Calculated properties

At the PET-OMat-S (machine-learned potential) level, CrO4V-III (remark: not the ground state) shows a cell volume per atom of 12.3 Å^3/atom. As measured, it has a volume of 11.38 Å³/atom (diffraction).

According to HSEsol, AsIn (under uniaxial strain of +1% in the [111] direction) has a calculated minimum direct band gap of 0.304 eV. Measurements on unstrained AsIn (F-43m) find a band gap of 0.35 eV (bulk).